Calculations on La2CaAl (P4mm, no. 99) with HSE06 (remark: without LO-TO splitting) yield a highest-frequency Γ mode without LO–TO splitting of 213 cm⁻¹.
With PET-OMat-S+D3(BJ) (machine-learned potential), we obtain for Ba4CaS5 (I4/mmm, no. 139) a V/N of 30.8 Å3/atom.
Calculations on VMoPd (P4/nmm, no. 129) with r2SCAN yield an E_f of -0.16 eV per atom.
With DD-r2SCANH, we obtain for Mg2CdTe2Se (Cmc2_1, no. 36) a calculated VBM–CBM gap of 3.35 eV.
Calculations on Bi4Se2S (R-3m) with LDA yield a density of states within about 0.2 eV of the Fermi energy of 0.117 states/eV per atom, a G_Hill of 24.61 GPa, a Hill-averaged Young's modulus of 63.04 GPa, an elastic stiffness constant C11 of 92.72 GPa, an elastic stiffness constant C12 of 34.08 GPa and an elastic stiffness constant C13 of 34.40 GPa.
Calculations on Mg2Zn3Se5 (R3m, no. 160) with MACE-MPA-0 (machine-learned potential) yield an elastic stiffness constant C44 of 17.63 GPa, a Voigt-Reuss-Hill Poisson ratio ν_VRH of 0.318, a v_L (polycrystal) of 4.364 km/s, a polycrystalline transverse sound velocity of 2.255 km/s and a Θ_D (elastic) of 256.7 K.
With r2SCAN, we obtain for ST12 germanium an orientationally averaged electronic relative permittivity ε_r,∞ of 26.19 and an orientationally averaged refractive index in the long-wavelength limit of 5.118. As measured, Ge (Fd-3m) has an electronic permittivity of 15.8. As measured, Ge (diamond, Fd-3m) has a refractive index of 4 (300 K).
Calculations on zinc-blende strontium oxide with vdW-DF-cx yield a V/N of 21.4 Å3/atom. As measured, SrO (Fm-3m) has a volume of 17.19 Å³/atom (298 K, diffraction).
With PBEsol, we obtain for TaW2B6 (R-3m, no. 166) (-1% uniaxial strain parallel to [11-20]) a density of states within about 0.2 eV of the Fermi energy of 0.303 states/eV per atom, a strain energy of 1.362 meV atom⁻¹ and a uniaxial normal stress (compression negative) of -5.119 GPa.
With r2SCAN, we obtain for Ga3Al2N2P3 (I-4m2, no. 119) a V/N of 16.0 Å3/atom.
With HSE06, we obtain for Ti3Mn (Immm, no. 71) (at p = 6 GPa) a calculated VBM–CBM gap of 0.00 eV.
With r2SCAN+D3(BJ), we obtain for V2TeSe3 (P-3m1, no. 164) a calculated density of 5.925 g/cm^3, a mean nearest-neighbour (NN) spacing of 2.531 Å, an a of 6.907 Å, a lattice parameter c of 6.327 Å, an average bond length from Te to its 3 closest atoms of 2.685 Å and an average bond length from Se to its 3 closest atoms of 2.500 Å.
With LDA (VWN), we obtain for Mg2Co3Ga (R-3m) (+2% biaxial strain in the (0001) plane, other dimensions held) a magnetization M of 0.58 μ_B/atom.
With rev-vdW-DF2, we obtain for hafnium diselenide (HfSe2) (R-3m, no. 166) (biaxial ε_∥ = +1.5%, (0001) plane) (remark: doubtful: two programs disagree under rev-vdW-DF2) a calculated VBM–CBM gap of 0.57 eV. Measurements on unstrained HfSe2 (phase not stated) find a band gap of 1.13 eV (indirect, bulk).
Calculations on Sn3GeO6 (R3, no. 146) with r2SCAN+rVV10 yield a highest Γ-point phonon frequency of the simulation cell of 647.1 cm⁻¹ and a ΔH_mix relative to Sn2O3 (R-3) and Ge2O3 (R-3) of 43.61 meV atom⁻¹.
With r2SCAN, we obtain for strontium hexafluoroplumbate (SrPbF6) (P312, no. 149) (remark: doubtful) a hole effective mass (harmonic mean over directions) of 6.753 m_e.
Calculations on Cu3AuSb8 (C2/m) with PBEsol yield a density of states within about 0.4 eV of the Fermi energy of 0.448 states/eV per atom, a G_Hill of 22.52 GPa, a Hill-averaged Young's modulus of 61.76 GPa, a highest Γ-point phonon frequency of the simulation cell of 200.8 cm⁻¹, a ΔH_mix relative to CuSb2 (Pnnm) and AuSb2 (Pnnm) of -0.370 meV atom⁻¹ and a Voigt-Reuss-Hill Poisson ratio ν_VRH of 0.371.
With PET-OMAD-S+D3(BJ) (machine-learned potential), we obtain for AlPS3 (C2/m, no. 12) a G_Hill of 15.36 GPa, a Hill-averaged Young's modulus of 39.32 GPa, a highest Γ-point phonon frequency of the simulation cell of 501.4 cm⁻¹ and a Voigt-Reuss-Hill Poisson ratio ν_VRH of 0.280.
Calculations on Ga7AlAs7Sb (R3m) with HSE06 yield a calculated lowest direct bandgap of 0.535 eV.
With HSEsol, we obtain for Sr4AsBiO (I4mm, no. 107) a calculated VBM–CBM gap of 1.65 eV.
With HSE06, we obtain for MgLu3N (Pm-3m, no. 221) a V/N of 21.5 Å3/atom.
With r2SCAN+D3(BJ)-ATM, we obtain for In3Ga2AlAs6 (C222) a calculated lowest direct bandgap of 0.673 eV.
Calculations on Ti3Nb3C4Si2 (P3m1, no. 156) with HSE06 yield a density of states within about 0.4 eV of the Fermi energy of 0.303 states/eV per atom.
Calculations on Zr3CN (R-3, no. 148) with SOGGA yield a V/N of 14.5 Å3/atom.
Calculations on BaAuIn2Ge (I4mm, no. 107) with SevenNet-0 (machine-learned potential) yield a bulk modulus of 39 GPa.
With PBEsol, we obtain for In4PAsSb2 (Cm, no. 8) a density of states within about 0.4 eV of the Fermi energy of 0.072 states/eV per atom, a G_Hill of 23.14 GPa, a Hill-averaged Young's modulus of 60.10 GPa, a Voigt-Reuss-Hill Poisson ratio ν_VRH of 0.298, a hardness (Vickers, empirical estimate) of 3.494 GPa and a v_L (polycrystal) of 3.832 km/s.
Calculations on O1-nickel dioxide (P-3m1, no. 164) with LDA (remark: doubtful: it relaxed to a cell whose proportions differ from the given one's by over 8%) yield an E_f of -1.03 eV per atom.
Calculations on zircon-type gadolinium arsenate with PBEsol (remark: without LO-TO splitting) yield a highest-frequency Γ mode without LO–TO splitting of 847 cm⁻¹. Experimentally, it has a highest zone-centre phonon of 887 cm⁻¹ (polarised Raman).
With r2SCAN, we obtain for CdHg2Zn2Te5 (Imm2) a calculated density of 6.538 g/cm^3, a mean nearest-neighbour (NN) spacing of 2.750 Å, an a of 4.504 Å, a unit-cell parameter b of 4.508 Å, a lattice parameter c of 32.09 Å and an average Te-site bond length (4 nearest neighbors) of 2.768 Å.
With rVV10, we obtain for Cu2VS4 (P-42m, no. 111) a softest optical mode frequency at q = 0 (negative if unstable) of 75.30 cm⁻¹.
With PBEsol, we obtain for Mg4SnGeO8 (P3m1) an electron effective mass m* of 0.35 m_e.
Calculations on CaMn3O6 (R3, no. 146) with PET-OMat-S (machine-learned potential) yield a G_Hill of 60.80 GPa, a Hill-averaged Young's modulus of 158.7 GPa, an elastic stiffness constant C11 of 242.3 GPa, an elastic stiffness constant C12 of 112.5 GPa, an elastic stiffness constant C13 of 83.79 GPa and an elastic stiffness constant C33 of 192.0 GPa.